Calculated properties

Calculations on LuCu2Al3 (P6/mmm) with DFT (r2SCAN) yield a ΔHf of -0.44 eV/atom.
With r²SCAN+rVV10, we obtain for C5Cl3MnO5Sn (P21/c, No. 14) (under biaxial strain of +2% in the (001) plane, other dimensions fixed) (remark: doubtful) a harmonic mean of the directional hole effective masses of 9.044 m_e.
Calculations on Ti2P (Pnma, No. 62) with PET-OMat-S (machine-learned potential) yield a lowest Γ-point phonon frequency excluding acoustic modes (imaginary reported as negative) of 154.9 1/cm.
Calculations on PoPBr (P3m1, No. 156) with rev-vdW-DF2 yield a lowest Γ-point phonon frequency excluding acoustic modes (imaginary reported as negative) of 49.09 1/cm.
Calculations on AlIn2P2As (P3m1, No. 156) (biaxial ε∥ = -1.6%, (0001) plane) with DFT (PBEsol) yield an atomic volume of 24.0 Å^3/atom.
With SevenNet-l3i5 (machine-learned potential), we obtain for Mo5Ti3 (Im-3m, No. 229) (remark: without LO-TO splitting) a maximum zone-center phonon frequency (no LO-TO splitting) of 248 1/cm.
Calculations on Bi2Te2ICl (P3m1) with rev-vdW-DF2 yield a calculated band gap of 0.83 eV.
Calculations on Ba2In2O5 (C2/m) with hybrid DFT (HSE06) yield a calculated Eg^dir of 3.249 eV and a median ħω of optical transitions of 9.524 eV. When Ba2In2O5 (Ima2) is measured, the optical gap is 2.94 eV (at an unstated temperature, by diffuse reflectance spectroscopy, on a polycrystal).